DFT results

Ga4PAs2Sb (P-4m2), N substituting for As, 1 in 8 | r²SCAN | lattice parameter a: 4.013 angstrom | c: 11.24 angstrom | mean dopant–neighbour distance over the 4 closest atoms: 2.070 angstrom | relative change in volume per atom: -4.057 %
MgHf4InC2 (P-6m2), Sn substituting for In, 1 in 4 | r²SCAN | lattice parameter a: 3.298 angstrom | c: 15.19 angstrom | mean dopant–neighbour distance over the 12 closest atoms: 3.211 angstrom | relative change in volume per atom: -0.172 %
rhombohedral BaBiO3 (R-3), substitutional Mo impurity at the Bi site (MoBi) (site 2 of 2), substituted fraction x = 1/6 | r²SCAN | lattice parameter a: 6.198 angstrom | c: 14.88 angstrom | mean dopant–neighbour distance over the 6 closest atoms: 1.928 angstrom | relative change in volume per atom: -0.488 %
MgYIn (P-62m), Zn substituting for Mg, 16.7% Zn | r²SCAN | lattice parameter a: 7.443 angstrom | c: 4.655 angstrom | mean dopant–neighbour distance over the 12 closest atoms: 3.237 angstrom | relative change in volume per atom: -1.956 %
epsilon-TiO, substitutional Ge impurity at the Ti site (GeTi) (6-fold site), substituted fraction x = 1/18 | r²SCAN | lattice parameter a: 4.987 angstrom | c: 2.920 angstrom | mean dopant–neighbour distance over the 6 closest atoms: 2.284 angstrom | relative change in volume per atom: 2.210 %
Mg2Sc3Ag3 (C2/m) | r²SCAN | lattice parameter a: 20.33 angstrom | b: 3.379 angstrom | c: 4.923 angstrom
Ag2HgSnS2Se2 (Fmm2) | r²SCAN | lattice parameter a: 8.227 angstrom | b: 8.456 angstrom | c: 12.14 angstrom
zinc-blende SnC (F-43m) | r²SCAN | lattice parameter a: 5.052 angstrom | volumetric mass density: 6.736 g/cm³ | average nearest-neighbour interatomic distance: 2.187 angstrom | mean nearest-neighbour (NN) distance of carbon for a coordination number of 4: 2.187 angstrom
half-Heusler VRuSb | r²SCAN | lattice parameter a: 6.007 angstrom | volumetric mass density: 8.388 g/cm³ | average nearest-neighbour interatomic distance: 2.601 angstrom | minimum atomic pair distance r_min: 2.601 angstrom; vs expt.: a = 6.065 Å (experimental value quoted from Evers et al.)
ordered Ba0.5Sr0.5O (P4/mmm) | HSE | lattice parameter a: 3.793 angstrom | c: 5.358 angstrom | volumetric mass density: 5.536 g/cm³ | average nearest-neighbour interatomic distance: 2.679 angstrom | mean nearest-neighbour (NN) distance of oxygen for a coordination number of 6: 2.681 angstrom
Ti3As (I-4) | r²SCAN | lattice parameter a: 10.16 angstrom | c: 5.072 angstrom
KInCl3 (R-3) | r²SCAN | lattice parameter a: 7.800 angstrom | c: 17.80 angstrom
awaruite (Ni3Fe), substitutional Hf impurity at the Ni site (HfNi), substituted fraction x = 1/24 | GGA-PBEsol | lattice parameter a: 3.521 angstrom | mean dopant–neighbour distance over the 12 closest atoms: 2.571 angstrom | relative change in volume per atom: 2.761 %
MnCoNi2 (I4/mmm) | GGA-PBEsol | lattice parameter a: 3.458 angstrom | c: 7.111 angstrom | volumetric mass density: 9.034 g/cm³ | average nearest-neighbour interatomic distance: 2.445 angstrom | minimum atomic pair distance r_min: 2.445 angstrom
Mg2TeO5 (C2/c) | r²SCAN | lattice parameter a: 10.36 angstrom | b: 5.153 angstrom | c: 7.182 angstrom | conventional unit-cell parameter β: 112.3 deg
CdZn5Se6 (Cm) | r²SCAN | lattice parameter a: 15.08 angstrom | b: 4.045 angstrom | c: 9.686 angstrom